Simulation summary

- FeCo₇ (Pmm2, orthorhombic): MACE-MPA-0 (machine-learned potential) G_VRH 74.11 GPa, VRH Young's modulus 195.3 GPa, ν (Hill average) 0.318, longitudinal acoustic velocity (polycrystalline average) 5.614 km/s, aggregate shear-wave velocity VS 2.901 km/s, θD from the mean sound velocity 434.3 K
- AuCdGa₄ (Pmn2₁, orthorhombic): PET-OMat-S (machine-learned potential) G_VRH 7.89 GPa, VRH Young's modulus 22.40 GPa, ν (Hill average) 0.420, longitudinal acoustic velocity (polycrystalline average) 2.680 km/s, aggregate shear-wave velocity VS 0.994 km/s, θD from the mean sound velocity 123.0 K
- Mg3Cd2ZnSe6 (P1), P1 order with 60% unlike pairs: SevenNet-0+D3(BJ) (machine-learned potential) G_VRH 15.03 GPa, VRH Young's modulus 41.00 GPa, maximum zone-centre phonon frequency ω_max of the modelled cell 287.4 cm^-1, energy measured from that of the Cm ordering with an unlike-pair fraction of 40% -4.333 meV atom⁻¹, ν (Hill average) 0.364, longitudinal acoustic velocity (polycrystalline average) 3.996 km/s
- In₂Ga₃AlP₆ (Cm, monoclinic): PET-MAD-S 1.6 (machine-learned potential) G_VRH 41.72 GPa, VRH Young's modulus 105.4 GPa
- Hg₆SSe₅ (P3m1, trigonal): Stillinger-Weber (force field) G_VRH 19.61 GPa, VRH Young's modulus 52.48 GPa, elastic stiffness c11 81.89 GPa, elastic stiffness c12 42.42 GPa, elastic stiffness c13 38.22 GPa, elastic stiffness c33 85.59 GPa
- cadmium telluride: Stillinger-Weber (force field) G_VRH 19.92 GPa, VRH Young's modulus 51.71 GPa, elastic stiffness c11 63.37 GPa, elastic stiffness c12 32.25 GPa, elastic stiffness c44 23.50 GPa, ν (Hill average) 0.298; vs experiment: shear modulus 14.2 GPa, Young's modulus 37 GPa (zincblende), C11 53.5 GPa (cubic), C12 37.4 GPa (single crystal, 300 K), C44 20.4 GPa (cubic), Poisson's ratio 0.41 (zincblende)
- B₃N₂P (Cm, monoclinic): MACE-MPA-0+D3(BJ) (machine-learned potential) (remark: doubtful: it relaxed to a cell whose proportions differ from the given one's by over 8%) G_VRH 126.2 GPa, VRH Young's modulus 320.2 GPa, ν (Hill average) 0.269, Vickers hardness HV from an empirical formula 19.05 GPa, longitudinal acoustic velocity (polycrystalline average) 10.88 km/s, aggregate shear-wave velocity VS 6.120 km/s
- VCo₃Si₄ (R3, rhombohedral): SevenNet-l3i5 (machine-learned potential) G_VRH 71.83 GPa, VRH Young's modulus 191.9 GPa, elastic stiffness c11 282.4 GPa, elastic stiffness c12 141.6 GPa, elastic stiffness c13 151.4 GPa, elastic stiffness c33 304.8 GPa
- ordered InP₀.₆₂₅As₀.₃₇₅ (Pm, monoclinic): SevenNet-0+D3(BJ) (machine-learned potential) G_VRH 23.60 GPa, VRH Young's modulus 62.47 GPa
- H₄NBr (P-43m, cubic): revPBE G_VRH 8.12 GPa, VRH Young's modulus 20.80 GPa, elastic stiffness c11 34.52 GPa, elastic stiffness c12 6.43 GPa, elastic stiffness c44 5.54 GPa
- RuCoPtSi₆ (Imm2, orthorhombic): PET-OMat-S (machine-learned potential) (remark: doubtful: it relaxed to a cell whose proportions differ from the given one's by over 8%) G_VRH 55.43 GPa, VRH Young's modulus 147.9 GPa, ν (Hill average) 0.334, longitudinal acoustic velocity (polycrystalline average) 5.789 km/s, aggregate shear-wave velocity VS 2.888 km/s, θD from the mean sound velocity 395.3 K
- LaMn₂Ge₂C (P4/mmm, tetragonal): MACE-MPA-0 (machine-learned potential) G_VRH 56.61 GPa, VRH Young's modulus 143.1 GPa, elastic stiffness c11 225.6 GPa, elastic stiffness c12 77.41 GPa, elastic stiffness c13 66.16 GPa, elastic stiffness c33 106.4 GPa